Calculated properties

AM05 run on SnPb2MgTe4 (P2/m) (remark: doubtful: it includes the strain energy of another functional's geometry) finished: enthalpy of formation = -0.44 eV per atom
hybrid DFT (HSE06) run on Nb2CSb (R-3m) finished: electronic DOS in a window of about ±0.2 eV centered on the Fermi energy = 0.585 states/eV per atom, Fermi-surface average of v_F = 4.954 10⁵ m/s
hybrid DFT (HSE06) run on LaSr (P4/nmm) finished: computed electronic band gap = 0.00 eV
r²SCAN+rVV10 run on RuZn2Ge (P63/mmc) (remark: doubtful: it includes the strain energy of another functional's geometry) finished: enthalpy of formation = -0.12 eV per atom
PET-MAD-S 1.6 (machine-learned potential) run on silver indium telluride (I-42m), biaxially strained by +1% in the (110) plane finished: cell volume per atom = 35.0 Å³/atom; vs measured: unstrained AgInTe2 (I-42d): volume = 33.02 Å³/atom (diffraction)
DFT-PBEsol run on KRb4H5 (R-3m), biaxially strained by -3% in the (0001) plane (remark: without LO-TO splitting) finished: ω_max(Γ) = 776 cm-1
DFT-PBEsol run on TiTaW2 (F-43m) finished: electronic DOS in a window of about ±0.2 eV centered on the Fermi energy = 1.097 states/eV per atom, Fermi-surface average of v_F = 5.356 10⁵ m/s, shear modulus (VRH average) = 82.69 GPa, isotropic Young's modulus in the Voigt–Reuss–Hill (VRH) scheme = 222.2 GPa, elastic stiffness coefficient c11 = 352.0 GPa, elastic stiffness coefficient c12 = 179.4 GPa
DFT (r2SCAN) run on SrH2CdO2Cl2 (P3m1) (remark: without LO-TO splitting) finished: ω_max(Γ) = 3765 cm-1
WC run on Ta2WMoC4 (P3m1) (remark: doubtful: it includes the strain energy of another functional's geometry) finished: enthalpy of formation = -0.22 eV per atom
DFT-PBEsol run on copper thiophosphate (I-42m) finished: enthalpy of formation = -0.33 eV per atom
revTPSS run on WNb3Ta2 (Cmmm) (remark: doubtful: it includes the strain energy of another functional's geometry) finished: enthalpy of formation = -0.01 eV per atom
DFT (r2SCAN) run on ZrSc2Se4 (Cmmm) finished: dimensionless electron–phonon coupling λ_el-ph = 0.646, 300 K electron mean free path = 2.869 nm